r2SCAN run on orthorhombic GdCu₅In (Pnma) finished: volume = 15 Å³/atom
HSE06 run on tetragonal Tl₂LuInTe₄ (I4̄2m) finished: volume = 35 Å³/atom
HSE06+D3 run on triclinic PdPtBr₄ (P1̄) finished: volume = 25 Å³/atom
r2SCAN run on triclinic Na₂WTcO₆ (P1̄) finished: volume = 12 Å³/atom
HSE06 run on tetragonal sodium zinc orthosilicate (I4̄) finished: volume = 12 Å³/atom; vs lab value: Na2ZnSiO4 (Pc): volume 12.51 Å³/atom (diffraction)
r²SCAN+rVV10 run on orthorhombic MnBeAs (Pnma) finished: volume = 14 Å³/atom
r²SCAN+U run on rhombohedral sodium tetrafluoroferrate (R3̄) finished: volume = 13 Å³/atom; vs lab value: NaFeF4 (P21/c): volume 12.99 Å³/atom (diffraction)
r²SCAN+rVV10 run on CsKBe2O3 (Cm) finished: volume = 16 Å³/atom